Simulation summary

With PBE+D3(BJ), we obtain for trigonal Ge3C in P3m1, #156 an average DOS within approximately ±0.2 eV of the Fermi level of 0.090 states/eV per atom, a Voigt–Reuss–Hill shear modulus of 55.39 GPa, a VRH-averaged elastic modulus E of 135.8 GPa, an elastic stiffness c11 of 144.2 GPa, an elastic stiffness c12 of 46.94 GPa and an elastic stiffness c13 of 36.20 GPa.
With DFT-PBE, we obtain for SiO2 in P6422 (+4.5% uniaxial strain along [1-100], other dimensions held) a CBM effective mass of 0.51 m0. Experimentally, SiO2 (amorphous) has an electron mass of 0.5 m_e (film, tunnelling effective mass, thermally grown thin oxide, Fowler-Nordheim tunnelling).
With WC, we obtain for cubic Co-Al compound CoAl3 in Pm-3m, #221 ([111] axis strained uniaxially by -1.2%) an average DOS within approximately ±0.2 eV of the Fermi level of 0.370 states/eV per atom.
With DFT-PBEsol, we obtain for tetragonal Hf2N (hafnium nitride) in P42/mnm, #136 (biaxially strained by -1% in the (001) plane) a calculated E_gap of 0.00 eV.
With DFT (LDA), we obtain for Pt6Ge2Si in P-62m (-1% uniaxial strain along [1-100]) a length of lattice vector a of 6.545 Å, a lattice parameter c of 3.539 Å, a density of 16.87 g cm⁻³, an average nearest-neighbor distance of 2.459 Å, a shortest Ge–X distance (X in the first shell) of 2.430 Å and a largest Ge–ligand distance in the first coordination shell of 2.740 Å.
Calculations on 2H-SiC in P63mc (+2.4% uniaxial strain along [1-100], other dimensions held) with PET-MAD-S 1.6 (machine-learned potential) yield an energy relative to the unstrained structure of 8.393 meV/atom and a uniaxial stress (tension positive) of 10.66 GPa.
Calculations on orthorhombic Ir-Cu compound IrCu in Cmmm, #65 with DFT-PBEsol yield an atomic volume of 13.2 Å³/atom.
Calculations on orthorhombic Li5PS4Cl2 in Amm2, #38 (biaxially strained by -0.5% in the (001) plane) with DFT (r2SCAN) yield a length of lattice vector a of 7.128 Å, a lattice parameter b of 10.32 Å, a lattice parameter c of 5.965 Å, a density of 2.005 g cm⁻³, an average nearest-neighbor distance of 2.216 Å and a shortest S–X distance (X in the first shell) of 2.048 Å.
With WC, we obtain for monoclinic V6O7F5 in C2, #5 an average DOS within approximately ±0.4 eV of the Fermi level of 0.417 states/eV per atom, a spin polarization around the Fermi energy of 98.90 % and a maximum site-projected spin moment of 1.978 Bohr magnetons.
Calculations on orthorhombic ordered Hf0.8Ti0.2B in Immm, #71 with LAK (remark: doubtful: it includes the strain energy of another functional's geometry) yield an E_f of -0.36 eV per atom.
Calculations on CsCl-type BeNi with revTPSS yield an atomic volume of 8.6 Å³/atom.
With r²SCAN+D3(BJ), we obtain for orthorhombic AlB3N4 in Imm2, #44 (pressure: 1 GPa) a largest Al–ligand distance in the first coordination shell of 1.685 Å and a change in cell volume of -2.986 %.
With PET-OMat-S (machine-learned potential), we obtain for rhombohedral GaBAsSb in R3m, #160 an atomic volume of 20.5 Å³/atom.
Calculations on AuAg9In2 in P4/mmm with DFT (r2SCAN) yield a calculated E_gap of 0.00 eV.
With DFT-PBE, we obtain for monoclinic Tl2ZnTiS4 (thallium zinc titanium sulfide) in C2/m, #12 ([100]–[010] shear strain: +4.5%) an average nearest-neighbor distance of 2.572 Å, a shortest Zn–X distance (X in the first shell) of 2.422 Å and a largest Zn–ligand distance in the first coordination shell of 2.474 Å.
With DFT-PBEsol, we obtain for CrMnTe2 in Pmma (started as Pmma) a wavenumber of the lowest-lying optical phonon at the Brillouin zone centre (negative if imaginary) of 66.78 cm-1.
Calculations on trigonal BeZnSeTe in P3m1, #156 (biaxially strained by -1.5% in the (0001) plane) with DFT-PBEsol yield a calculated E_gap of 1.10 eV.
Calculations on CaF2 in P42/mnm with PET-MAD-S 1.6+D3(BJ) (machine-learned potential) yield an E − E_fluorite of 98.68 meV/atom.
Calculations on monoclinic ordered Hf0.25Ti0.75O2 in Cm, #8 ([100]–[010] shear strain: +2.25%) with DFT-PBEsol yield a calculated lowest direct bandgap of 3.037 eV.
With DFT-PBE, we obtain for TiNbCuRuAl4 in P-4m2 (+1.5% uniaxial strain along [100]) a lattice parameter c of 16.04 Å, a density of 5.611 g cm⁻³, an average nearest-neighbor distance of 2.732 Å, a shortest Nb–X distance (X in the first shell) of 2.733 Å, a largest Nb–ligand distance in the first coordination shell of 2.884 Å and an average strain perpendicular to the loading direction of -0.543 %.
With MACE-MPA-0 (machine-learned potential), we obtain for cubic PbTaO3 (lead tantalum oxide) in Pm-3m, #221 a Voigt–Reuss–Hill shear modulus of 60.93 GPa, a VRH-averaged elastic modulus E of 164.3 GPa, an elastic stiffness c11 of 295.5 GPa, an elastic stiffness c12 of 123.2 GPa, an elastic stiffness c44 of 48.19 GPa and a Poisson's ratio from the Hill-averaged bulk and shear moduli of 0.348.
With DFT-PBEsol, we obtain for cubic ordered Ge0.75Sn0.25 in Fm-3m, #225 an average DOS within approximately ±0.2 eV of the Fermi level of 0.531 states/eV per atom and a mean Fermi speed of 12.18 10⁵ m/s.
With PET-MAD-S 1.6 (machine-learned potential), we obtain for tetragonal YGaN2 (yttrium gallium nitride) in P4/mmm, #123 (remark: without LO-TO splitting) a highest-frequency Γ mode without LO–TO splitting of 559 cm-1.
With DFT-PBEsol, we obtain for wurtzite Si0.5Ge0.5 in P63mc, #186 ([1-100] axis strained uniaxially by -1.5%) an average strain perpendicular to the loading direction of 0.283 %.
With DFT (LDA), we obtain for orthorhombic BaTiO3 (biaxially strained by -1.2% in the (001) plane) a CBM effective mass of 0.65 m0. In the lab, BaTiO3 (P4mm) shows an electron mass of 6.5 m_e (n-type).
Calculations on antifluorite Na2Se in Fm-3m with DFT-PBEsol yield an atomic volume of 26.0 Å³/atom. In experiments on it, the volume is 26.31 Å³/atom (diffraction).
Calculations on orthorhombic ordered In0.75Ga0.25Se in Cmmm, #65 with PET-MAD-S 1.6 (machine-learned potential) yield a wavenumber of the lowest-lying optical phonon at the Brillouin zone centre (negative if imaginary) of -55.86 cm-1.
Calculations on monoclinic Hf2TiMoSi2 (hafnium titanium molybdenum silicide) in P21/m, #11 (biaxially strained by +2.4% in the (010) plane) with MACE-MPA-0 (machine-learned potential) yield an energy relative to the unstrained structure of 15.37 meV/atom and an avg. in-plane stress (+ = tension) of 5.998 GPa.
Calculations on trigonal HfZrMo4N6 (hafnium zirconium molybdenum nitride) in P3m1, #156 (biaxially strained by -0.8% in the (0001) plane) with DFT-PBE yield a calculated E_gap of 0.00 eV.
With DFT-PBE, we obtain for cubic TiRuTe (titanium ruthenium telluride) in F-43m, #216 (biaxially strained by +1.5% in the (111) plane) an atomic volume of 19.5 Å³/atom.
Calculations on trigonal LaLuAl2O6 (lanthanum lutetium aluminum oxide) in P-3m1, #164 with DFT (r2SCAN) yield a CBM effective mass of 0.40 m0.
Calculations on a sheet of Sb2STe2 (+2.25% biaxial strain in its plane) with DFT-PBEsol (remark: doubtful: the k-points may have missed a band edge, or a crossing of bands) yield a calculated E_gap of 0.77 eV.